DFT results

[MEAM (force field)] Pd₃Cu₇ (C2/m, #12): cell volume per atom = 12.2 Å^3/atom
[HSE06] Al4SnSiTe2 (I-4), +1% biaxial strain in the (001) plane: calculated band gap = 1.56 eV
[mBJ] Ni₂SiO₄ (Fd3̄m, #227), pressurized to 10 GPa: maximum spin magnetic moment on a single atom = 1.769 μB; vs experiment: Ni2SiO4 (Pnma): ordered moment 2.08 μB (for Ni, the larger of two sites' moments, at 2 K, by neutron diffraction, on a powder)
[evGW0@r2SCAN] In₂O₃ (Cmc2₁, #36): calculated direct gap Eg,dir = 2.927 eV; vs experiment: In2O3 (bixbyite, Ia-3): band gap 2.9 eV
[rev-vdW-DF2] GaSe₃ (Cmcm, #63): calculated band gap = 0.00 eV
[r²SCAN] CrPt₆Sn (P4/mmm, #123): near-Fermi-level density of states (DOS, window half-width ≈ 0.2 eV) = 1.018 states/eV per atom, spin polarisation of the electronic states near the Fermi level = 45.00 %, maximum spin magnetic moment on a single atom = 3.064 μB
[GAM] K₂MgCoH₆ (P3̄m1, #164): calculated band gap = 0.00 eV
[PBEsol] LuSe₂ (Pmmn, #59), uniaxially strained by +1.5% along [100] (remark: doubtful: the cells may differ in a second way, such as a distortion that only some of them made, so their differences needn't come from the stated change): average nearest-neighbor distance = 2.790 Å, shortest bond length from Lu to its first coordination sphere = 2.853 Å, distance from Lu to its farthest first-shell neighbor = 3.039 Å